When Ta3WC4 (space group C2/c) is calculated with TPSS (remark: doubtful: it includes the strain energy of another functional's geometry), the ΔE_f is -0.5 eV per atom.
We ran PET-MAD-S 1.6 (machine-learned potential) on W2MoTi3Si3 (space group I4mm) and found that its bulk modulus B is 160 GPa.
When NbSe2 (space group P63/mmc) is calculated with LDA, the atomic volume is 20 Å³ per atom. In the lab, it shows a volume of 21.44 Å³/atom (diffraction).
When Al2PAs (space group R3m) is calculated with PBE, the hole eff. mass (directional harmonic avg.) is 0.277 mₑ.
When LiNbSe3 (space group R-3c) (at 2 GPa) is calculated with PBE, the density of states N(E) averaged over approximately E_F ± 0.2 eV is 0.161 states/eV per atom.
We ran PBEsol on KAuS (space group Cmcm) (-2.4% [001] uniaxial strain, lateral dimensions fixed) and found that its hole eff. mass (directional harmonic avg.) is 0.818 mₑ.
When Al2NP (space group R3m) is calculated with revPBE, the ΔE_f is -0.6 eV per atom.
When W4Se5Te3 (space group P3m1) is calculated with HSE06@PBE, the theoretical minimum direct energy gap is 1.207 eV.
We ran PBE on Lu12Ni2Sn3 (space group I4/mmm) and found that its atomic volume is 26 Å³ per atom.
We ran r2SCAN on In2Al8P5Sb5 (space group Cm) (uniaxial strain ∥ [010]: +1.5%) and found that its maximum distance from In to its first-shell neighbors is 2.795 angstrom and its average transverse strain is -0.380 %.
When B2 PtAl is calculated with r2SCAN, the atomic volume is 14 Å³ per atom.
When Sc2YBAs4 (space group Pmmm) (at 5 GPa) is calculated with rSCAN, the density of states N(E) averaged over approximately E_F ± 0.2 eV is 0.277 states/eV per atom.
When Ca2FePO6 (space group Cmc21) is calculated with PBE+U, the ΔE_f is -2.8 eV per atom.
When AgNdO2 (space group I41/amd) is calculated with HSE06, the magnetization M is 0.8 μB/atom.
We ran PBE on Co2PdSi6 (space group P-3m1) and found that its atomic volume is 14 Å³ per atom.
We ran GFN1-xTB (tight binding) on WSSe (space group Cm) (uniaxial strain ∥ [010]: -1.5%) (remark: doubtful) and found that its conduction-band effective mass is 0.87 mₑ.